formula, symmetry, case, functional, remark, result, observed
ordered Sc₀.₄In₀.₂Al₀.₄N, P1̄, -, HSE06, -, calculated lowest direct bandgap 3.306 eV, -
Sr₂ReRhO₆, R3̄, -, PBEsol, -, average DOS within approximately ±0.2 eV of the Fermi level 0.560 states/eV per atom; spin polarisation near the Fermi level 24.10 %; max. atomic spin moment ms 0.260 Bohr magnetons, -
Na6AsPS8, Pm, "+2% uniaxial strain along [001], other dimensions held", PBE0, -, calculated VBM–CBM gap 4.13 eV, -
InSiTe₃, -, "ultrathin sheet, strained +3% along both in-plane axes", TASK, -, electron effective mass m* 0.38 mₑ, -
SnMoS₂Te₂, P6̄m2, -, PBEsol+DMFT, -, largest persistent d-electron local moment in the paramagnet 0.094 Bohr magnetons; maximum short-time (τ = 0) d-shell moment 1.797 Bohr magnetons; mass enhancement factor 1.066, -
TiMnAu₄Zn₂, P4/mmm, -, r²SCAN, -, cell volume per atom 16.2 Å^3/atom, -
Cu₂HgGeS₂Te₂, C2, -, r²SCAN, -, "D_calc 6.221 g/cm³; mean nearest-neighbor separation 2.407 angstrom; unit-cell edge length a 12.53 angstrom; b-axis length 5.841 angstrom; unit cell dimension c 5.849 angstrom; ∠(a, c) of the conventional cell 116.2 degrees", -
MgY₂O₄, Cmce, -, vdW-DF2, -, cell volume per atom 13.2 Å^3/atom, -
TiMnCo₆, P4/mmm, -, BEEF-vdW, doubtful, formation enthalpy -0.06 eV per atom, -
51R-SiC, -, +3.6% axial strain in the [0001] direction, r²SCAN, -, cell volume per atom 10.6 Å^3/atom, "unstrained SiC (51-layer polytype, R3m): volume = 10.34 Å³/atom (diffraction)"
CuMoO₄, P2/c, -, HSE06, -, calculated VBM–CBM gap 2.06 eV, -
P, P2/m, -, BEEF-vdW, -, calculated VBM–CBM gap 0.37 eV, "P (A17, Cmce): band gap = 0.3 eV"
La5Se4S, I4/mmm, -, r²SCAN, -, average DOS within approximately ±0.2 eV of the Fermi level 0.615 states/eV per atom, -
KAg₃ZrSe₂S₂, Cmm2, (001) plane strained biaxially by +1%, AM05, -, reciprocal of the direction-averaged inverse hole effective mass 0.880 mₑ, -
Zr₄NbN₄, I4/m, in the Ti₄NbN₄ lattice, PBEsol, -, stiffness matrix element C33 1170 GPa; stiffness matrix element C44 126.8 GPa; Poisson's ratio (Voigt–Reuss–Hill average) 0.323; longitudinal wave speed cL in a polycrystal 9.297 km/s; polycrystalline shear wave velocity 4.752 km/s; Debye characteristic temperature from elastic data 724.8 K, -
MgTa₂O₆, C2/m, -, HSE06, -, calculated VBM–CBM gap 6.03 eV, "MgTa2O6 (P42/mnm): optical gap = 4.28 eV (at an unstated temperature, from the absorption edge in transmission, on a single crystal)"
C7H5P, Pc, on the lattice of C7H5As, r²SCAN+rVV10, -, calculated VBM–CBM gap 2.97 eV, -
Hf₂InTe₄, P2/m, -, SevenNet-l3i5 (machine-learned potential), -, cell volume per atom 34.7 Å^3/atom, -
Ti₂MnFeIr₂Al₂, P4̄m2, -, PBEsol, -, stiffness matrix element C44 132.2 GPa; Poisson's ratio (Voigt–Reuss–Hill average) 0.278; longitudinal wave speed cL in a polycrystal 6.134 km/s; polycrystalline shear wave velocity 3.402 km/s; Debye characteristic temperature from elastic data 478.5 K, -
YAgTe2, P-3m1, -, B1WC, -, calculated VBM–CBM gap 1.31 eV, -
Mg₃Y₂Co₂, C2/m, -, BEEF-vdW, -, average DOS within approximately ±0.2 eV of the Fermi level 0.764 states/eV per atom, -
Au₂HgSiSSe₃, Cm, -, PET-MAD-S 1.6 (machine-learned potential), without LO-TO splitting, highest-frequency Γ mode without LO–TO splitting 492 cm^-1, -
MgCd₃Zn₂Se₆, Cm, (001) plane strained biaxially by -0.5%, HSE06, -, calculated VBM–CBM gap 1.97 eV, -
Mn₁₆GaGe, C2/m, -, r²SCAN+rVV10, doubtful: it includes the strain energy of another functional's geometry, formation enthalpy 0.39 eV per atom, -
CrIr2Ni9, P4/mmm, -, SevenNet-l3i5 (machine-learned potential), -, Voigt–Reuss–Hill shear modulus 89.43 GPa; Young's modulus (Voigt–Reuss–Hill average) 237.8 GPa; stiffness matrix element C11 309.6 GPa; stiffness matrix element C12 190.8 GPa; stiffness matrix element C13 197.7 GPa; stiffness matrix element C33 298.9 GPa, -
Y₂AgGe₆, Amm2, -, PBEsol, -, formation enthalpy -0.40 eV per atom, -
CuS2C2O6F6, P-1, -1% uniaxial strain along [010], HSE06+D3(BJ), -, max. atomic spin moment ms 0.815 Bohr magnetons, -
Rb₂KNbO₄, I4̄2m, -, vdW-DF2, -, calculated lowest direct bandgap 2.910 eV, -
MgSnSi₂O₇, C2, -, HSE06, -, calculated lowest direct bandgap 5.506 eV; median energy of optical excitations 13.67 eV, -
CoAgCu₅, R3m, -, SevenNet-0 (machine-learned potential), -, formation enthalpy 0.13 eV per atom, -
Sr₂Ca₂SbBiO, I4mm, -, HSE06, -, cell volume per atom 28.3 Å^3/atom, -
LiAuH₂S₂, Pm, at p = 12 GPa, PBEsol, -, D_calc 6.344 g/cm³; mean nearest-neighbor separation 1.728 angstrom; distance from lithium to the closest atom in its first coordination shell 2.443 angstrom; longest Li bond length in the first coordination shell 2.751 angstrom; dilatation ΔV/V -24.54 %, -